{"compound": "Lu4Hf3N4S6", "space_group": "Pm, #6", "method": "HSE06", "formation energy per atom [eV atom⁻¹]": -1.97}
{"compound": "MgCu2-type PrOs2", "method": "PBE", "formation energy per atom [eV atom⁻¹]": 0.00}
{"compound": "Co3S2", "space_group": "R32, #155", "method": "r2SCAN", "formation energy per atom [eV atom⁻¹]": -0.16}
{"compound": "NiMnVO5", "space_group": "C2/c, #15", "method": "PBE+U", "formation energy per atom [eV atom⁻¹]": -1.96}
{"compound": "MnS", "space_group": "P4/nmm, #129", "lab value": "MnS (Fm-3m): formation enthalpy -214 kJ/mol (298 K, thermochemical tables)", "method": "r2SCAN", "formation energy per atom [eV atom⁻¹]": -1.03}
{"compound": "Cs2CrSe2", "space_group": "Immm, #71", "method": "r2SCAN", "formation energy per atom [eV atom⁻¹]": -1.12}
{"compound": "Ba3CdS4", "space_group": "I-43m, #217", "method": "HSEsol", "formation energy per atom [eV atom⁻¹]": -1.84}
{"compound": "LuPt2Si2", "space_group": "Fmmm, #69", "method": "r2SCAN", "formation energy per atom [eV atom⁻¹]": -1.03}